First-principles data

1. Zn2STe (I-42d): hybrid DFT (HSE06) V/N 24.1 Å3/atom
2. As1 La2 P1 Pd4 Sb2 (P-4m2), 1 + 1 superlattice: DFT (PBEsol) V/N 20.3 Å3/atom
3. CuAl2-type AgIn2: DFT (PBEsol) V/N 21.8 Å3/atom; vs lab value: volume = 22.17 Å³/atom (diffraction)
4. Ag1 Al2 Br1 S3 (Cm): hybrid DFT (HSE06) V/N 24.1 Å3/atom
5. Ta-W compound TaW3 (Immm): PET-OMAD-S (machine-learned potential) V/N 16.1 Å3/atom
6. calcium lanthanum copper selenide CaLaCuSe3 (P21/m): DFT (PBEsol) V/N 25.1 Å3/atom
7. Ba2 Cu2 La2 S3 Se3 (P-1), 2 + 2 superlattice: PET-MAD-S 1.6 (machine-learned potential) V/N 27.9 Å3/atom
8. ZrTaC2 (R-3m), 1 + 1 superlattice: DFT-LDA V/N 11.5 Å3/atom
9. Ta-Nb-W-Al compound TaNbWAl (P4mm), 1 + 1 superlattice: PET-MAD-S 1.6 (machine-learned potential) V/N 16.8 Å3/atom
10. CuInSeS (I212121), 1 + 1 superlattice: DFT (r2SCAN) V/N 22.8 Å3/atom
11. B19 TiAu (Pmma): EAM (force field) V/N 17.9 Å3/atom; vs lab value: TiAu (Pm-3m): volume = 17.23 Å³/atom (diffraction)
12. lithium calcium copper oxide LiCa2CuO4 (P4/mmm): DFT (r2SCAN) V/N 11.5 Å3/atom